Calculated properties

revPBE predicts that the (010) surface of Ni2GeSi (space group Pmc21) (11.5 Å film) has a WF of 3.9 eV. PBEsol gives SiC (10-10) (space group No. 194) (9.9 Å slab) a WF of 6.1 eV. As measured, SiC (phase not stated) has a work function of 4.4 eV. r2SCAN+rVV10 gives the (100) surface of LaFeSi (space group P4/nmm) (4.0 Å film) a WF of 2.9 eV. Measurements on LaFeSi (P4/nmm) find a work function of 3.2 eV (powder). PBE predicts that NiCoHfSi2 (100) (space group No. 119) (3.7 Å slab) has a WF of 4.4 eV. r2SCAN predicts that B1 ScS (110) (9.1 Å slab) has a WF of 2.9 eV. RPBE predicts that a sheet of VSSe (remark: doubtful) has a WF of 5.4 eV. PBEsol gives AlTi (010) (space group No. 12) (10.2 Å slab) a WF of 3.5 eV. PBEsol predicts that VNbN2 (11-20) (space group No. 156) (9.2 Å slab) has a WF of 3.9 eV. PBEsol gives TiLaGe2 (001) (space group No. 63) (6.2 Å slab) a WF of 3.5 eV. r2SCAN+rVV10 predicts that the (010) surface of Zr3MoC4 (space group C2/m) (4.9 Å film) has a WF of 3.6 eV. rSCAN gives a sheet of MoTaO4 (space group No. 6) (2-layer stack) a WF of 7.6 eV. PBE predicts that CoMnHf2 (110) (space group No. 123) (8.8 Å slab) (remark: doubtful) has a WF of 4.3 eV. r2SCAN gives PtNiGeSi (100) (space group No. 31) (5.3 Å slab) a WF of 4.8 eV. PBE predicts that the (110) surface of NbC (space group F-43m) (8.6 Å film) has a WF of 4.0 eV. As measured, NbC (Fm-3m) has a work function of 3.8 eV. optB88-vdW gives IrTiSi2 (010) (space group No. 26) (13.9 Å slab) a WF of 4.9 eV. PBEsol predicts that NiTiSi2 (100) (space group No. 31) (7.6 Å slab) has a WF of 4.3 eV. revPBE gives ReVSi4 (100) (space group No. 12) (19.1 Å slab) a WF of 4.4 eV. r2SCAN predicts that a neutral Te vacancy in a sheet of Hf3S2Se2Te2 (27-atom cell) (remark: doubtful) has a WF of 4.6 eV. revPBE gives beta-WP2 (010) (22.3 Å slab) a WF of 4.8 eV. PBE+D3(BJ) gives B1 AlN (110) (4.3 Å slab) a WF of 4.4 eV. As measured, AlN (P63mc) has a work function of 4.7 eV. PBEsol gives an Al atom occupying a Si lattice site in a sheet of Si2CO2 (1 in every 8 substituted) (remark: doubtful) a WF of 7.0 eV. PBEsol gives NbAlO4 (100) (space group No. 65) (9.5 Å slab) a WF of 6.6 eV. LDA gives the (100) surface of AlSnN2Br (space group I-4m2) (3.7 Å film) a WF of 5.3 eV. PBE gives an Al atom occupying a Sn lattice site (site 1 of 2) in a sheet of Sn3Se2S4 (1 in every 12 substituted) a WF of 6.5 eV. PBE gives ordered Hf0.5Ti0.5Si (100) (space group No. 31) (7.4 Å slab) a WF of 3.8 eV. PBE predicts that the (100) surface of WMoSi4 (space group C2/m) (11.7 Å film) has a WF of 4.5 eV. r2SCAN predicts that the (010) surface of W3MoSi8 (space group Cmmm) (3.9 Å film) has a WF of 4.5 eV. PBE gives Sn2ZnPt (11-20) (space group No. 164) (6.6 Å slab) a WF of 4.4 eV. PBE gives AlMo2WN4 (010) (space group No. 8) (7.7 Å slab) a WF of 4.1 eV. LDA predicts that the (10-10) surface of δ′-NbN (space group P63/mmc) (10.3 Å film) has a WF of 4.0 eV. As measured, NbN (phase not stated) has a work function of 3.92 eV. WC gives B2 FeCo (110) (6.0 Å slab) a WF of 4.7 eV. optB88-vdW predicts that LiC6 (10-10) (space group No. 191) (14.9 Å slab) has a WF of 5.8 eV.